Simulation summary

SmNbO4 in C2/c by HSE06 (remark: 4f levels left out) → theoretical E$_{g}$ 5.25 eV; vs expt.: band gap 4.95 eV (monoclinic fergusonite, powder, UV-vis diffuse reflectance)
LaPt$_{3}$As in P4/nmm by r2SCAN+rVV10 → theoretical E$_{g}$ 0.00 eV
Sn$_{7}$TeI$_{12}$ in R-3 by HSE06 → theoretical E$_{g}$ 1.74 eV
CsTlSe in P4/nmm by r2SCAN+rVV10 → theoretical E$_{g}$ 1.27 eV
ScPd$_{6}$Bi in Fm-3m by r²SCAN → theoretical E$_{g}$ 0.00 eV
1T-TiSe$_{2}$ by r2SCAN+rVV10 → theoretical E$_{g}$ 0.00 eV; vs expt.: band gap 0.08 eV (1T, normal (undistorted) phase, single crystal, ARPES)
CsGaS$_{3}$ in P2$_{1}$/c by DD-r2SCANH with spin-orbit coupling → theoretical E$_{g}$ 4.73 eV; vs expt.: band gap 2.78 eV (powder, optical absorption edge)
CaO$_{3}$ in Aea2 by HSE06 → theoretical E$_{g}$ 4.79 eV
AgCd$_{2}$InS$_{4}$ in Cm by DD-RSH-CAM with spin-orbit coupling → theoretical E$_{g}$ 1.76 eV
MgHg$_{2}$Cd$_{2}$Te$_{5}$ in Cm by HSE06 → theoretical E$_{g}$ 1.16 eV
LaTa$_{3}$O$_{9}$ in Pnma by HSE06 → theoretical E$_{g}$ 4.33 eV; vs expt.: LaTa3O9 (perovskite): band gap 3.87 eV
Sr$_{2}$FeTaO$_{6}$ in C2/m by r2SCAN+rVV10 → theoretical E$_{g}$ 1.86 eV; vs expt.: Sr2FeTaO6 (alloy, Pnma): band gap 2.08 eV (nanostructure, diffuse reflectance)
BaTa$_{6}$O$_{16}$ in Amm2 by HSE06 → theoretical E$_{g}$ 3.73 eV
ZnTiF6 in R-3, start: r²SCAN by GW (G0W0@r2SCAN) → theoretical E$_{g}$ 8.43 eV
ZnAl$_{2}$GeN$_{4}$ in I-42m by HSE06 → theoretical E$_{g}$ 4.25 eV
Ba$_{3}$La$_{8}$BiF$_{32}$ in P1 by PBE0 → theoretical E$_{g}$ 3.03 eV
CuTa2S4 in P3m1 by optB86b-vdW → theoretical E$_{g}$ 0.00 eV
Ta$_{4}$CN$_{3}$ in Pm-3m by r²SCAN → theoretical E$_{g}$ 0.00 eV
BiMg2VO6 in Cmcm by HSE06 → theoretical E$_{g}$ 4.69 eV
BaGeTeO$_{6}$ in P-6c2 by HSE06 → theoretical E$_{g}$ 4.95 eV
Cd$_{16}$FeSi$_{15}$N$_{32}$ in P1 by HSE06 → theoretical E$_{g}$ 1.08 eV
Co$_{3}$Ga$_{4}$(PO$_{4}$)$_{6}$ in P-1 by r2SCAN+U → theoretical E$_{g}$ 3.52 eV
LiPrO$_{2}$ in P2$_{1}$/c by r²SCAN (remark: 4f levels left out) → theoretical E$_{g}$ 4.00 eV
Ta6Nb in R-3 by r²SCAN → theoretical E$_{g}$ 0.00 eV
ordered MgTe$_{0.75}$Se$_{0.25}$ in I-42m by DD-r2SCANH with spin-orbit coupling → theoretical E$_{g}$ 3.66 eV
SrGeSe$_{2}$ in P2$_{1}$/c by r²SCAN → theoretical E$_{g}$ 1.67 eV
DyAl$_{3}$ in Pm-3m by r²SCAN (remark: 4f levels left out) → theoretical E$_{g}$ 0.00 eV
Sb$_{2}$OS$_{2}$ in P4/nmm by HSE06 → theoretical E$_{g}$ 0.46 eV
Li$_{2}$IrSi$_{3}$ in P6$_{3}$/mmc by r²SCAN → theoretical E$_{g}$ 0.00 eV; vs expt.: Li2IrSi3 (phase not stated): band gap 0 eV (a metal, no gap)
MgTiN$_{2}$ in R32 by r²SCAN → theoretical E$_{g}$ 0.84 eV
Cs$_{2}$Au$_{3}$Sn in Pmma by r²SCAN → theoretical E$_{g}$ 0.00 eV
CdZn2S3 in Cc by HSE06 → theoretical E$_{g}$ 2.87 eV